DFT results

[DFT-PBEsol] MnCu2SiSe4 [I-42m, #121]: volume = 21.0 Å³ per atom
[MACE-MPA-0 (machine-learned potential)] arsenopyrite-type FeAsTe: volume = 17.9 Å³ per atom
[DFT-PBEsol] Ag2KSbSe4 [I-42m, #121], (100) plane strained biaxially by -1%: volume = 27.9 Å³ per atom
[DFT-HSE06] fluorite-type LaH2 [Fm-3m], +1% biaxial strain in the (110) plane: volume = 15.3 Å³ per atom; vs lab value: unstrained LaH2 (Fm-3m): volume 15.17 Å³/atom (diffraction)
[DFT-PBEsol] ordered GeS0.25Se0.25Te0.5 [R3m, #160], at 4.5 GPa: volume = 21.5 Å³ per atom
[HSE06+D3] HBr phase III [Cmc21], at 1 GPa: volume = 21.3 Å³ per atom; vs lab value: HBr (Cmc21) at ambient pressure: volume 23.36 Å³/atom (diffraction)
[DFT-PBEsol] BeAgAuGeS4 [I-4]: volume = 19.1 Å³ per atom
[PET-OMat-S+D3(BJ) (machine-learned potential)] Al3AsSb2 [I-4m2, #119]: volume = 26.9 Å³ per atom
[HSEsol] ordered Mg0.25Cd0.75Te0.5S0.5 [Fmm2, #42]: volume = 28.5 Å³ per atom
[PET-OMAD-S (machine-learned potential)] Pt3SnO8 [C2/m, #12]: volume = 11.0 Å³ per atom
[r2SCAN+SOC] Cu2TlCsCl4 [I222, #23]: volume = 30.6 Å³ per atom
[DFT-r2SCAN] MnTa3 [P4/mmm, #123]: volume = 16.1 Å³ per atom
[DFT (LDA)] double perovskite strontium aluminum tantalate [Fm-3m, #225], uniaxial [001] strain of +1.2%: volume = 11.5 Å³ per atom
[DFT (LDA)] GeSbTe3 [R3m], -0.8% uniaxial strain along [1-100]: volume = 28.8 Å³ per atom
[r2SCAN+D3(BJ)] alpha-titanium nitride bromide [Pmmn, #59]: volume = 18.2 Å³ per atom; vs lab value: volume 18.26 Å³/atom (diffraction)
[DFT-r2SCAN] Zr4Ag4AlGa3 [Imm2]: volume = 18.3 Å³ per atom
[r2SCAN+rVV10] In3MgBa [I4mm, #107]: volume = 29.1 Å³ per atom
[DFT (LDA)] MgLi2GeTe4 [I-4, #82], (001) plane strained biaxially by +2%: volume = 30.4 Å³ per atom
[DFT (LDA)] PbIn2CaI3Br3 [P1, #1] (remark: doubtful: it relaxed to a cell whose proportions differ from the given one's by over 8%): volume = 36.2 Å³ per atom
[DFT-PBEsol] spinel zinc gallate, uniaxial [111] strain of -1.5%: volume = 10.3 Å³ per atom
[GFN1-xTB (tight binding)] W3S8O [Cmmm, #65], at 2 GPa: volume = 26.0 Å³ per atom
[DFT-r2SCAN] ZnCu2GeTe3S [Cm, #8], uniaxial [010] strain of +3.6%: volume = 25.2 Å³ per atom
[DFT-r2SCAN] CaMgTe2 [R-3m]: volume = 29.3 Å³ per atom
[SOGGA11] ordered In0.6Al0.4As0.4Sb0.6 [R3m, #160]: volume = 30.1 Å³ per atom